DFT results

A neutral missing Mo atom (VMo) in MoP in P3m1 (biaxial ε$_∥$ = +1.2% on (0001), 36 atoms/cell) was studied in PBEsol, where its mean outward shift of the defect site's first shell of neighbours equals -0.044 Å and its largest shift of a host atom equals 0.052 Å. Within rSCAN, the (11$\bar{2}$0) face of Al$_5$P$_2$As$_3$ in R3m (film thickness 6.0 Å) (remark: doubtful: it includes the strain energy of another functional's geometry) is found to have a surface energy of 0.96 J/m². Within r2SCAN, SrAl$_4$ in I4/mmm is found to have a density of states within about 0.4 eV of the Fermi level of 0.252 states/eV per atom. Within LDA, ZrSiN$_2$O in Cm is found to have a hole mass (harmonic mean over directions) of 1.441 m_e. Within PBE, the (11-20) surface of Zn2SSe in R3m (4.0 Å film) is found to have an electron affinity of 3.37 eV. Within r2SCAN, the (010) face of B$_3$SbAs$_2$ in Imm2 (film thickness 5.2 Å) is found to have a mean distance to the nearest neighbour of 2.101 Å, a distance between the film's outermost nuclei of 3.871 Å and a shortest distance between two atoms of 2.062 Å. An isolated sheet of Mo$_3$SnTe$_8$ in Pm (1 layer thick) was studied in PBE+D3(BJ), where its mean distance to the nearest neighbour equals 2.778 Å, its height between the outermost atoms equals 11.30 Å, its lattice constant a equals 3.503 Å and its lattice constant b equals 6.259 Å. A neutral Sn antisite on the Te site (SnTe) in Sn$_4$S$_4$SeTe$_3$ in R3m (24-atom supercell, referenced to the pure elements) was studied in PET-MAD-S 1.6 (machine-learned potential), where its formation energy equals 0.68 eV. BaCaMoWO8 in I-4 was studied in PBEsol, where its volume equals 14.6 Å³ per atom. The (110) face of rock-salt PbSe (film thickness 8.6 Å) was studied in HSEsol, where its electron affinity equals 3.53 eV. Experiment gives PbSe (Fm-3m) an electron affinity of 4.2 eV. Within PBEsol, a Sn dopant on a Si site (SnSi) in alpha-WSi$_2$ (1 in every 18 substituted) is found to have a lattice constant a of 3.229 Å, a lattice constant c of 7.892 Å, a mean distance from the doped site to its 10 nearest neighbours of 2.696 Å and a change in volume per atom of 2.503 %. The (11$\bar{2}$0) face of SrSnMoO$_6$ in P312 (film thickness 8.0 Å) was studied in HSE06@PBE, where its calculated smallest direct gap equals 3.403 eV. Within PBE, LaGaSe$_3$ in R3c is found to have a volume of 32.5 Å³ per atom. The (10$\bar{1}$0) face of MgAl in R$\bar{3}$m (film thickness 6.2 Å) was studied in PBE+D3(BJ) (remark: doubtful: it includes the strain energy of another functional's geometry), where its surface energy equals 1.02 J/m². Within PBE, a Pd dopant on a Sn site (PdSn) (site 2 of 3) in HfSn$_3$O$_8$ in Pmmm (1 in every 6 substituted) (remark: doubtful: it includes the strain energy of another functional's geometry) is found to have a substitution energy of 3.81 eV. Within LDA, an isolated sheet of ReSSe in R3m (3 layers thick) (remark: doubtful) is found to have a work function of 4.44 eV. Y$_2$Zr$_2$O$_7$ pyrochlore was studied in r2SCAN, where its volume equals 13.1 Å³ per atom. Within MACE-MPA-0 (machine-learned potential), an O dopant on a Cl site (OCl) in Na$_2$HCl in C2/m (+0.5% biaxial strain in the (10$\bar{1}$0) plane (cubic {211}), 1 in 9 substituted) is found to have a substitution energy of 0.09 eV. The (110) face of chalcopyrite CdGeAs$_2$ in I$\bar{4}$2d (film thickness 16.8 Å) was studied in PW91, where its ionization potential equals 4.90 eV. Within r2SCAN, Co2NiRhAg4Cu8 in P4mm is found to have a density of states within about 0.4 eV of the Fermi level of 0.445 states/eV per atom, a spin polarisation near the Fermi level of -12.25 % and a largest spin moment on one atom of 1.876 μB. TiTa2Si6 in C222 was studied in PBEsol, where its density of states within about 0.2 eV of the Fermi level equals 0.236 states/eV per atom. A sheet of WSSe in P-3m1 (2 layers) was studied in r2SCAN, where its calculated smallest direct gap equals 1.909 eV. Experiment gives WSSe (alloy, P63/mmc) an optical gap of 1.77 eV (1 layer, micro-photoluminescence peak). The (11-20) surface of YCd2 in P6/mmm (9.9 Å film) was studied in PBE, where its density of states within about 0.2 eV of the Fermi level equals 1.134 states/eV per atom. Within BLYP, bcc Ta is found to have a volume of 18.9 Å³ per atom. In experiments on Ta (Im-3m), the volume is 18.06 Å³/atom (diffraction). TiSn$_2$SiO$_8$ in P3m1 was studied in PBEsol (remark: doubtful: the cell and its end members may not have kept one structure), where its energy of mixing from TiSi3O8 and TiSn3O8 in the P3m1 structure equals 8.132 meV/atom. Within PBE0@PBE, an I dopant on a S site (IS) (site 3 of 4) in a sheet of Mo$_3$S$_4$Se$_2$ (1 in every 12 substituted) is found to have a calculated gap between filled and empty levels of 1.380 eV, a net spin moment of the cell of 1 μB and a largest spin moment on one atom of 0.500 μB. Pb2ZrTiO6 in P4mm was studied in PBE, where its lattice constant a equals 5.673 Å and its lattice constant c equals 4.433 Å. Within PBEsol, Pb substituting for In in InTiF4 in P-43m (1 in 4) is found to have a mean distance from the doped site to its 4 nearest neighbours of 3.453 Å and a change in volume per atom of 13.97 %. Within PBE, Ba substituting for Rb in Rb2MnS2 in Ibam (12.5% Ba) is found to have a net spin moment of the cell of 19 μB and a largest spin moment on one atom of 4.003 μB. Within PBE+D3(BJ), an isolated sheet of HfZrS$_4$ in C2/m (1 layer thick) is found to have a cleavage energy of 0.40 J/m². Within LDA, a sheet of B2S2Te in P-3m1 (1 layer) (remark: doubtful: differences from other cells or methods may come from unequal k-meshes, smearings or other settings) is found to have a density of states within about 0.2 eV of the Fermi level of 0.285 states/eV per atom. Within PBEsol, the (110) face of Ni (film thickness 6.2 Å) is found to have a net magnetic moment of 0.72 μB per atom.